First-principles data

Calculations on a (001) film of AuGa (about 13 Å thick, with Sn for the outermost Ga) with LDA (remark: doubtful) yield a work function Φ of 4.41 eV. With PBE, we obtain for lithium niobate-type zinc metagermanate a volume of 10.0 Å^3/atom. Calculations on an Al_Si center in GeSi2O6 in No. 5 (doped with 12.5% aluminum) with rev-vdW-DF2 yield a net spin magnetic moment per cell of 1 μ_B and a largest on-site spin moment of 0.164 μ_B. With PBE0@PBE, we obtain for MoWSe3Te in No. 156 a calculated largest eigenvalue gap in the neighborhood of the Fermi level of 1.750 eV and a calculated energy gap between occupied and unoccupied states of 1.750 eV. With rev-vdW-DF2, we obtain for the (10-10) CuMn surface in No. 166 (4.2 Å thin film) (remark: doubtful) a work function Φ of 4.65 eV. Calculations on Nb in Im-3m with PBE yield a volume of 18.1 Å^3/atom. As measured, it has a volume of 18.56 Å³/atom (diffraction). With PBEsol, we obtain for PbZrSi3Ge5 in No. 44 a density of electronic states g(E) within roughly 0.4 eV on either side of the Fermi level of 0.333 states/eV per atom. Calculations on a 2D slab of SnZrS4 in No. 10 (2 monolayers) with r2SCAN yield a calculated direct band gap of 1.268 eV. Calculations on a neutral v_V center in zircon-type lutetium vanadate in No. 141 (calculated in a cell of 36 atoms) with r2SCAN yield a calculated largest eigenvalue gap in the neighborhood of the Fermi level of 1.484 eV and a calculated energy gap between occupied and unoccupied states of 0.000 eV. Measurements on undoped LuVO4 (I41/amd) find a band gap of 3.8 eV (single crystal). With r2SCAN, we obtain for the (11-20) surface of InYAl2N4 in P3m1 (8.5 Å film) an ionization potential (IP) of 4.50 eV. With MACE-MPA-0 (machine-learned potential), we obtain for a neutral V_Nb center (site 5 of 5) in Nb5TaC2N4 in No. 1 (relative to the pure elements, supercell of 24 atoms) an energy of formation of 2.24 eV. With r2SCAN, we obtain for the (001) AlCuCo2 surface in No. 15 (4.1 Å thin film) (remark: doubtful) a work function Φ of 4.67 eV. Calculations on a 2D slab of monoclinic chromic chloride (2 monolayers) with vdW-DF yield a largest on-site spin moment of 3.016 μ_B. Calculations on vanadium substituting for Pt in PtSSe in No. 164 (1 out of 8) with PBE yield a density of electronic states g(E) within roughly 0.4 eV on either side of the Fermi level of 0.264 states/eV per atom, a spin polarization near the Fermi level of 33.07 %, a net spin magnetic moment per cell of 1.564 μ_B and a largest on-site spin moment of 1.485 μ_B. With PBEsol, we obtain for a neutral V_Nb center in MoNbN2 in No. 187 (calculated in a cell of 36 atoms) an average nearest-neighbor outward relaxation at the defect site of 0.093 Å and a largest displacement magnitude among host-lattice atoms of 0.100 Å. Calculations on the (010) surface of Ge2N2O in Cmc21 (8.8 Å film) with HSE06@PBE yield an ionization potential (IP) of 7.47 eV. Calculations on a neutral V_Nb center (5-fold site) in a sheet of diniobium pentoxide (calculated in a cell of 28 atoms) with r2SCAN (remark: doubtful) yield an ionization potential (IP) of 9.24 eV. Calculations on a (311)-oriented film of aluminium (≈11 Å thick, Al → In substitution at the outermost Al sites) with PBE (remark: doubtful) yield a density of electronic states g(E) within roughly 0.2 eV on either side of the Fermi level of 0.345 states/eV per atom. Calculations on trimolybdenum heptaantimonide in No. 229 with r2SCAN+rVV10 yield a density of electronic states g(E) within roughly 0.4 eV on either side of the Fermi level of 0.816 states/eV per atom. With PBE, we obtain for the (101) dicobalt boride surface in No. 140 (7.9 Å thin film) a net magnetic moment μ of 0.71 μ_B/atom. With HSE06, we obtain for a (110) slab of clausthalite (lead monoselenide) (13.2 Å thin film) an ionization potential (IP) of 5.02 eV. With PBE+D3(BJ), we obtain for a Cl_Se center (site 1 of 3) in Ga3InSe3S in No. 156 (1 out of 12) (remark: doubtful: the moment doesn't fit the electron count, so bands are partly filled on this k-mesh) a net spin magnetic moment per cell of 0.556 μ_B and a largest on-site spin moment of 0.030 μ_B. With HSE06@PBE, we obtain for a 2D slab of PTeAsSe2 in No. 8 (1 monolayer) (remark: doubtful: the k-points may have missed a band edge, or a crossing of bands) an ionization potential (IP) of 4.83 eV. Calculations on the (001) Co2GeS2Se surface in No. 4 (11.1 Å thin film) with PBE (remark: doubtful: it includes the strain energy of another functional's geometry) yield a surface energy of 0.63 J m⁻².